First-principles data

[DFT-r2SCAN] YHf₃Pd₁₂ intermetallic (space group P4/mmm): formation energy from the elements = -0.9 eV per atom
[r2SCAN+rVV10] C₂₈H₁₆N₄O₂S₂ (space group P1̄): energy offset between the first and second valence bands = 0.13 eV
[DFT-r2SCAN] K2WO2F4 (space group C2/m): formation energy from the elements = -2.8 eV per atom
[r2SCAN+U] CuAl₂O₄ (copper aluminum oxide) (space group I4₁/amd): avg. Bader charge (Cu) = 1.25 e, avg. Bader charge (Al) = 2.58 e, avg. Bader charge (O) = -1.60 e
[DFT-r2SCAN] Ir5ZnGa4 (space group P4/mmm): Ir 5d partial density of states at the Fermi level per eV per Ir atom = 0.19, Zn 3d partial density of states at the Fermi level per eV per Zn atom = 0.011, Ga 4s partial density of states at the Fermi level per eV per Ga atom = 0.029, Ga 4p partial density of states at the Fermi level per eV per Ga atom = 0.051
[DFT-r2SCAN] Y₂Ag₂Al intermetallic (space group Immm): reflectance at 450 nm = 49 %, reflectance at 550 nm = 61 %, reflectance at 633 nm = 68 %, reflectance at 650 nm = 69 %
[DFT-r2SCAN] Ruddlesden–Popper Na₂Gd₂Ti₃O₁₀: mass density = 5.40 g/cm3
[r2SCAN+rVV10] C₇H₈ClN₃O₄ (space group Cc): cell volume per atom = 10 Å³ per atom; vs expt.: volume 10.35 Å³/atom (100 K, diffraction)
[DFT-r2SCAN] Y₆ScIn₅ intermetallic (space group Immm): cell volume per atom = 27 Å³ per atom
[r2SCAN+rVV10] AgInBi (space group F-43m): bare intraband plasma frequency ħω_p = 7.31 eV, energy of the lowest-lying plasmon = 11.41 eV, negative of the ratio of the real to the imaginary part of the permittivity at 633 nm = 1.4, solar absorptivity of the opaque material = 24 %, fraction of daylight transmitted by a 10-nm-thick film = 28 %, mean ε2 over 800–2500 nm (interband only, no Drude term) = 32
[r2SCAN + spin-orbit coupling] Rh₂IrPt₆ intermetallic (space group P1̄): magnetocrystalline anisotropy constant = 0.45 MJ/m³, MCA energy = 0.13 meV per magnetic atom, spin magnetisation = 0.38 T
[DFT-r2SCAN] CsK3Mg2Sn2 (space group Pm): average Bader volume per Cs atom = 44.5 Å^3, average Bader volume per K atom = 27.7 Å^3, average Bader volume per Mg atom = 20.1 Å^3, average Bader volume per Sn atom = 82.4 Å^3
[DFT-r2SCAN] CaPtGaSn intermetallic (space group C2/m): interband part of Im ε(ω) at a photon energy of 0.5 eV = 40, interband part of Im ε(ω) at a photon energy of 0.75 eV = 41, interband part of Im ε(ω) at a photon energy of 1 eV = 27, interband part of Im ε(ω) at a photon energy of 1.25 eV = 23, interband part of Im ε(ω) at a photon energy of 1.5 eV = 19, interband part of Im ε(ω) at a photon energy of 2 eV = 16
[DFT-r2SCAN] Sc3Cu2Ga (space group P-3m1): modulus of rigidity = 44.1 GPa, tensile modulus = 114 GPa, Poisson's ratio ν = 0.30, mass density = 5.22 g/cm3, bulk modulus B = 92.9 GPa, Ranganathan–Ostoja-Starzewski anisotropy index = 1.0
[GW (G0W0 from r2SCAN)] Ga2GeSe (space group I-42d): calculated smallest direct band-gap energy E_g,dir = 1.24 eV, spectral weight of the quasiparticle peak at the VBM = 0.76, Z factor at the conduction band edge = 0.77, calculated energy gap including spin-orbit interaction = 1.15 eV, calculated lowest direct bandgap including spin-orbit interaction = 1.15 eV
[DFT-r2SCAN] MgGaAl6 (space group Amm2): reflectance at 450 nm = 90 %, reflectance at 550 nm = 89 %, reflectance at 633 nm = 87 %, reflectance at 650 nm = 86 %